Task: estimate the HSE06 result for Zn8SeTe7 [Pmm2] (+2.4% shear strain between [100] and [001]) (remark: doubtful).
Answer: extinction coefficient k at 589 nm 0.022 and extinction coefficient k at 193 nm 2.211

In the lab, Fe0.5Ni0.5 (alloy, Fm-3m) shows a saturation moment per atom of 1.69 μB (experimental value quoted from Swartzendruber et al.).
Task: estimate the LDA result for FeNi [Pm-3m, no. 221].
Answer: net spin moment 1.7 μ_B/atom

Q: What does HSE06 give for Hf2Ir3Ru3Sc3Zr [Imm2, no. 44] (-2.25% biaxial strain in the (010) plane)?
A: The computed bandgap is 0.0 eV.

Q: What does PBEsol+U+SOC give for CrKO8S2 [P-3, no. 147]?
A: The maximum atom-resolved spin moment is 2.930 Bohr magnetons and the largest orbital moment magnitude on any atom is 0.038 Bohr magnetons.